DFT results

Crystal; Symmetry; Case; Theory; Remark; Result; measured
BN; P-6m2; sheet, 2 layers; HSE06@PBE; doubtful; EA 1.0 eV; BN (cubic, F-43m): electron affinity -0.3 eV
aluminum gallium nitride (AlGa2N3); Fmm2; 2D slab, 1 ML; PBEsol0; -; theoretical minimum direct energy gap 4.580 eV; AlGa2N3 (alloy, P63mc): band gap 4.09 eV (film, photoluminescence peak)